Task: estimate the DFT-PBEsol result for TiHfCs4Cl12 (#166).
Answer: a-axis lattice constant 7.254 Å, cell parameter along the c axis 35.51 Å, calculated density 3.643 g cm⁻³, average nearest-neighbour interatomic distance 2.661 Å, distance from cesium to the closest atom in its first coordination shell 3.608 Å and maximum first-shell bond length around cesium 3.653 Å

Task: estimate the WC result for Sr2MnCoO6 (P4/mmm).
Answer: magnetic moment 0.5 μB/atom

Task: estimate the DFT-PBE result for AlSc3N4 (#6) (+3% uniaxial strain along [100]).
Answer: CBM effective mass 0.77 m0

Experimentally, unstrained TiO2 (I41/amd) has a = 3.787, c = 9.539 Å (powder X-ray diffraction). Experimentally, unstrained TiO2 (anatase, I41/amd) has a density of 3.8 g/cm³ (specific gravity).
Q: What does DFT-PBEsol give for anatase TiO2 (I41/amd) (+3% biaxial strain in the (001) plane)?
A: The a-axis lattice constant is 3.883 Å, the cell parameter along the c axis is 9.178 Å, the calculated density is 3.834 g cm⁻³, the average nearest-neighbour interatomic distance is 1.951 Å, the distance from oxygen to the closest atom in its first coordination shell is 1.951 Å and the maximum first-shell bond length around oxygen is 1.971 Å.

Q: What does PET-MAD-S 1.6 (machine-learned potential) give for W6Ta (#139) (+1.5% biaxial strain in the (001) plane)?
A: The atomic volume is 16 Å^3/atom.

Q: What does DFT (LDA) give for Sb4GaVO10 (#8) (-0.8% biaxial strain in the (001) plane)?
A: The calculated minimum direct band gap is 2.127 eV.

Q: What does DFT-PBE give for CuAu-ordered AlGaN2?
A: The a-axis lattice constant is 3.168 Å, the cell parameter along the c axis is 4.462 Å, the calculated density is 4.624 g cm⁻³, the average nearest-neighbour interatomic distance is 1.923 Å, the distance from gallium to the closest atom in its first coordination shell is 1.969 Å and the maximum first-shell bond length around gallium is 1.969 Å.

Task: estimate the DFT-PBE result for Ru2CoPtSi8 (P4mm).
Answer: atomic volume 15 Å^3/atom